Simulation summary

| compound | symmetry | system | theory | calculated band-gap energy [eV] | measured |
|---|---|---|---|---|---|
| 2H-copper gallium oxide | No. 194 | - | HSEsol | 2.45 | CuGaO2 (Pna21): band gap = 1.47 eV (powder, diffuse reflectance absorption edge) |
| hexagonal KCaCO₃F | No. 187 | -1% biaxial strain in the (0001) plane | PBE | 4.38 | - |
| orthorhombic SnSi₂O₆ | No. 21 | +2.4% uniaxial strain along [010], other dimensions held | HSE06@PBE | 5.04 | - |
| orthorhombic CdSnO₂ | No. 74 | - | LDA | 0.44 | - |